Computed values

We ran r²SCAN on Ag1 Cu1 Sn2 in P4mm, tetragonal and found that its density of electronic states g(E) within roughly 0.2 eV on either side of the Fermi level is 0.409 states/eV per atom and its mean magnitude of the group velocity on the Fermi surface is 9.486 10⁵ m/s.
When sinoite (Si<sub>2</sub>N<sub>2</sub>O) (biaxially strained by +1% in the (001) plane) is calculated with PBEsol, the lowest ω<sub>opt</sub>(Γ) (< 0 if imaginary) is 176.1 cm⁻¹.
When Ca2 O4 Si1 in P2<sub>1</sub>/c, monoclinic (-4.5% [100] uniaxial strain) is calculated with PBEsol, the lattice parameter a is 5.455 Å, the b lattice parameter is 8.323 Å, the cell length c is 9.189 Å, the crystallographic density D<sub>x</sub> is 3.098 g/cc, the avg. NN distance r<sub>NN</sub> is 1.818 Å and the minimum distance from Ca to its nearest neighbors is 2.266 Å. In the lab, Ca2 O4 Si1 (P21/c) shows a = 5.505, b = 6.752 Å (synchrotron powder XRD, on the paper's own axes). In the lab, unstrained Ca2 O4 Si1 (monoclinic (belite), P21/c) shows a density of 3.28 g/cm³.
When Ba1 Sb2 in Pa-3, cubic is calculated with PBEsol, the formation energy from the elements is -0.26 eV/atom.
When Ge1 Ir1 Ni1 Si1 in Pmc2<sub>1</sub>, orthorhombic (-0.5% [010] uniaxial strain) is calculated with PBEsol, the density of electronic states g(E) within roughly 0.2 eV on either side of the Fermi level is 0.342 states/eV per atom, the strain energy E<sub>s</sub> is 0.118 meV atom⁻¹ and the σ (uniaxial, tension positive) is -0.696 GPa.
We ran MACE-MPA-0 (machine-learned potential) on O6 Pd1 Sr4 in R-3c, rhombohedral and found that its volume per atom is 15.2 A^3/atom.
We ran AM05 on Ag1 Al2 Ti1 in Fm-3m, cubic and found that its net magnetic moment μ is 0.00 Bohr magnetons per atom.
When KLaTi2O6 in I-42m (-1.5% biaxial strain in the (001) plane) is calculated with PBEsol, the out-of-plane strain ε<sub>⊥</sub> for the (001) orientation is 1.225 %.
We ran PET-OMAD-S+D3(BJ) (machine-learned potential) on S5 Se1 Sn3 in P3m1, trigonal (biaxially strained by -2.25% in the (0001) plane) and found that its strain energy E<sub>s</sub> is 10.08 meV atom⁻¹ and its mean biaxial stress (tension positive) is -3.484 GPa.
When Mg1 Se2 Sr1 in R-3m, rhombohedral (biaxially strained by -1.5% in the (0001) plane) is calculated with PBE, the volume per atom is 25.3 A^3/atom.
When rhombohedral Sb in R-3m (+0.75% uniaxial strain along [0001]) is calculated with PBE+SOC (remark: doubtful: the k-mesh, or the interpolation on it, may be too coarse), the density of electronic states g(E) within roughly 0.2 eV on either side of the Fermi level is 0.064 states/eV per atom.
We ran r²SCAN on As1 Bi1 Ga2 in P-4m2, tetragonal (pressurized to 2 GPa) and found that its volume per atom is 21.9 A^3/atom.
We ran LDA on Al1 Cu1 N2 Rb1 in P-4m2, tetragonal (biaxially strained by +1.5% in the (001) plane) and found that its density of electronic states g(E) within roughly 0.2 eV on either side of the Fermi level is 0.600 states/eV per atom.
We ran PBE on Al1 Cu1 in Pmmn, orthorhombic (biaxially strained by +2.4% in the (010) plane) and found that its lattice parameter a is 2.945 Å, its b lattice parameter is 3.589 Å, its cell length c is 5.298 Å, its crystallographic density D<sub>x</sub> is 5.369 g/cc, its avg. NN distance r<sub>NN</sub> is 2.582 Å and its minimum distance from Al to its nearest neighbors is 2.582 Å. When unstrained Al1 Cu1 (body-centered orthorhombic) is measured, the density is 5.13 g/cm³.
We ran PBEsol on Pb7S5Te2 in C2/m and found that its G<sub>Hill</sub> is 29.44 GPa, its polycrystalline Young's modulus (Hill) is 74.56 GPa, its VRH Poisson's ratio is 0.267, its aggregate compressional wave velocity V<sub>P</sub> is 3.406 km/s and its transverse elastic wave velocity in the polycrystal is 1.922 km/s.
When Co1 Ni1 Ru1 Si6 in Imm2, orthorhombic is calculated with PBE (remark: doubtful: it includes the strain energy of another functional's geometry), the formation energy from the elements is -0.32 eV/atom.
When Co2 Cu1 in P-3m1, trigonal (biaxially strained by -1.5% in the (0001) plane) is calculated with PET-OMat-S (machine-learned potential), the strain energy E<sub>s</sub> is 6.357 meV atom⁻¹ and the mean biaxial stress (tension positive) is -6.260 GPa.
When a two-dimensional structure of Mo1 Te4 W1 is calculated with PBE, the avg. NN distance r<sub>NN</sub> is 2.732 Å, the vertical height h between the lowest and highest atoms is 3.617 Å, the lattice parameter a is 3.549 Å, the b lattice parameter is 6.149 Å and the average of the 3 shortest interatomic distances from the Te site is 2.733 Å.
When Al5P2As3 in I-4m2 (+2% uniaxial strain along [100], other dimensions held) is calculated with HSE06, the calculated E<sub>g</sub>^dir is 2.193 eV.
When Cd1 Mg1 S2 in R-3m, rhombohedral is calculated with TASK (remark: doubtful), the harmonic average of the effective mass of holes over crystal directions is 0.797 m_0.
When Al2 Bi1 La1 O6 in Fm-3m, cubic is calculated with PBE (remark: doubtful), the harmonic average of the effective mass of holes over crystal directions is 1.071 m_0.
We ran PBE on Al1 Ru1 in Pm-3m, cubic (in the CoAl lattice) and found that its elastic modulus C<sub>44</sub> is 202.9 GPa, its VRH Poisson's ratio is 0.305, its aggregate compressional wave velocity V<sub>P</sub> is 8.171 km/s, its transverse elastic wave velocity in the polycrystal is 4.329 km/s and its Debye temperature derived from elastic moduli is 636.3 K.
When rhombohedral BaTiO<sub>3</sub> is calculated with PBE, the energy relative to the Pm-3m phase is -13.36 meV atom⁻¹.
We ran PBE on Sr3CrN3 in P63/m (+3% uniaxial strain along [1-100], other dimensions held) and found that its calculated energy gap is 0.00 eV.
When O4 Si1 Sn1 in P-6m2, hexagonal is calculated with r²SCAN (remark: doubtful), the harmonic average of the effective mass of holes over crystal directions is 5.133 m_0.
We ran r²SCAN on C1 N1 Ta2 in P3m1, trigonal and found that its formation energy from the elements is -0.50 eV/atom.
We ran MACE-MPA-0 (machine-learned potential) on EuRu2GaAs in I4mm (+1.5% biaxial strain in the (001) plane, other dimensions held) and found that its strain energy E<sub>s</sub> is 5.670 meV atom⁻¹ and its mean biaxial stress (tension positive) is 3.100 GPa.
We ran PBE+D3 on In2 S1 Se1 in R3m, rhombohedral (remark: without LO-TO splitting) and found that its highest phonon wavenumber at q = 0 (without LO–TO splitting) is 262 cm⁻¹.
When O4 Pb1 Sn3 in Cm, monoclinic (pressurized to 2 GPa) is calculated with rev-vdW-DF2, the conduction-band effective mass is 0.26 m_0.
We ran PBEsol on a two-dimensional structure of Sb2 Sn1 Te4 (in-plane strain: -1%, biaxial) and found that its EA is 4.12 eV.
We ran MACE-MPA-0 (machine-learned potential) on beta-GaN (+1.5% [111] uniaxial strain) (remark: without LO-TO splitting) and found that its highest phonon wavenumber at q = 0 (without LO–TO splitting) is 494 cm⁻¹. When unstrained GaN (F-43m) is measured, the highest zone-centre phonon is 552 cm⁻¹.
When Al2 As1 Sb1 in Pmm2, orthorhombic is calculated with PBE+D3 (remark: doubtful: it includes the strain energy of another functional's geometry), the formation energy from the elements is -0.28 eV/atom.